Simulation summary

At the r2SCAN meta-GGA level, KGaO2 in Ima2 shows an average volume per atom of 15 Å3/atom. Experimentally, KGaO2 (Pbca) has a volume of 15.07 Å³/atom (diffraction).